Computed values

HISS gives ordered Ga0.75Al0.25Se0.75S0.25 in P6_3mc a theoretical widest DOS gap near the Fermi level EF of 2.210 eV and a theoretical gap between the highest occupied and lowest unoccupied levels of 2.210 eV.

PBE0 gives Rb2MnF5 in P4/mmm a theoretical widest DOS gap near the Fermi level EF of 4.963 eV, a theoretical gap between the highest occupied and lowest unoccupied levels of 4.963 eV and a largest local spin magnetic moment μ_spin of 3.459 μB. In the lab, it shows an ordered moment of 3.3 μB (for Mn, give or take 0.1, by neutron diffraction, on a powder).

DFT-LDA gives substitutional Sn on the In site in NaAg2InCl6 in R3 (substitution level 1/4) a theoretical widest DOS gap near the Fermi level EF of 0.970 eV and a theoretical gap between the highest occupied and lowest unoccupied levels of 0.064 eV.

TASK predicts that Sc4C3 in I-43d has a theoretical widest DOS gap near the Fermi level EF of 0.826 eV and a theoretical gap between the highest occupied and lowest unoccupied levels of 0.826 eV.

M08-HX gives Ru substituting for Bi (site 2 of 2) in SrBi2O4 in C2/m (1 in 8) a theoretical widest DOS gap near the Fermi level EF of 5.478 eV, a theoretical gap between the highest occupied and lowest unoccupied levels of 5.478 eV, a total spin moment ms of the cell of 1 μB and a largest local spin magnetic moment μ_spin of 0.886 μB.

GLLB-SC gives delafossite ScCuO2 in R-3m a theoretical widest DOS gap near the Fermi level EF of 4.414 eV and a theoretical gap between the highest occupied and lowest unoccupied levels of 4.414 eV. Experiment gives it an optical gap of 3.88 eV (3-layer polytype, powder, UV-vis absorption spectra).

hybrid DFT (HSE06) predicts that substitutional Ge on the As site (site 6 of 6) in Al7PAs6 in Cm (substitution level 1/18) has a theoretical widest DOS gap near the Fermi level EF of 1.689 eV and a theoretical gap between the highest occupied and lowest unoccupied levels of 0.000 eV.

hybrid DFT (HSE06) gives a neutral Ga interstitial in In2Ga4N5As in P3 (supercell size: 36 atoms) a theoretical widest DOS gap near the Fermi level EF of 0.450 eV and a theoretical gap between the highest occupied and lowest unoccupied levels of 0.000 eV.